Computed values

HSE predicts that orthorhombic Sr2TaNO3 in No. 63 has a volume per atom of 15 Å³/atom. PET-MAD-S 1.6 (machine-learned potential) gives rhombohedral BiTeF in No. 166 a volume per atom of 26 Å³/atom. HSE predicts that trigonal RbAlAsH in No. 156 has a volume per atom of 23 Å³/atom. GGA-PBEsol gives HfS2 in Pca21 a volume per atom of 19 Å³/atom. PET-OMAD-S (machine-learned potential) gives orthorhombic V6MoW3 in No. 38 a volume per atom of 14 Å³/atom. r2SCAN+SOC predicts that sulvanite Cu3NbTe4 has a volume per atom of 26 Å³/atom. r²SCAN gives monoclinic Ca9Te2Se in No. 12 a volume per atom of 39 Å³/atom. r²SCAN gives SrMgO2 in P4/nmm a volume per atom of 14 Å³/atom. r²SCAN predicts that tetragonal Sr2ScSbO6 in No. 87 has a volume per atom of 13 Å³/atom. r2SCAN+D3(BJ) gives monoclinic Pt4S5Se3 in No. 6 a volume per atom of 20 Å³/atom. r²SCAN predicts that L12 Fe3Ga has a volume per atom of 12 Å³/atom. In the lab, Fe3Ga (Pm-3m) shows a volume of 12.67 Å³/atom (diffraction). HSE03 gives Nb5VAl2 in I4/mmm a volume per atom of 17 Å³/atom. r²SCAN gives orthorhombic Au2SiSe3 in No. 36 a volume per atom of 27 Å³/atom. r²SCAN gives K2Mg3GeP4 in C222 a volume per atom of 25 Å³/atom. HSE gives rhombohedral cesium hexachloroantimonate in No. 148 a volume per atom of 34 Å³/atom. r²SCAN gives α-cristobalite SiO2 in P41212 (+1% biaxial strain in the (100) plane) a volume per atom of 15 Å³/atom. When unstrained SiO2 (P41212) is measured, the volume is 14.36 Å³/atom (301 K, diffraction). r²SCAN gives LaCo2In2B in P4/mmm a volume per atom of 17 Å³/atom. optPBE-vdW predicts that tetragonal SrCuAgTe2 in No. 119 has a volume per atom of 27 Å³/atom. r²SCAN predicts that Sr6As3ICl2 in C2/m has a volume per atom of 33 Å³/atom. r²SCAN gives rhombohedral Be2Zn3Se3Te2 in No. 160 a volume per atom of 23 Å³/atom. SevenNet-0+D3(BJ) (machine-learned potential) predicts that trigonal BeCd2Te3 in No. 156 (under biaxial strain of -2.4% in the (0001) plane) has a volume per atom of 29 Å³/atom. PET-OMAD-S (machine-learned potential) gives CdV4GaC2 in P-6m2 a volume per atom of 12 Å³/atom. GGA-PBEsol predicts that BaCaZnSb2 in Cmc21 has a volume per atom of 30 Å³/atom. rev-vdW-DF2 gives trigonal Hf2SSe2Te in No. 156 a volume per atom of 26 Å³/atom.